Calculated properties

According to r2SCAN, orthorhombic SnCd2O4 has a formation energy of -1.57 eV atom⁻¹. At the MEAM (force field) level, Al in #229 (at 2.5 GPa) shows a mean atomic volume of 16.3 Å3/atom. Measurements on Al (Fm-3m) at ambient pressure find a volume of 16.41 Å³/atom (diffraction). At the HSE06 level, chalcopyrite AlCuS2 (+1% biaxial strain in the (001) plane, other dimensions held) shows a calculated E_g of 3.10 eV. In experiments on unstrained AlCuS2 (chalcopyrite, I-42d), the band gap is 3.5 eV. At the MN12-SX level, HgCs2S2 in #12 shows a calculated E_g of 2.19 eV.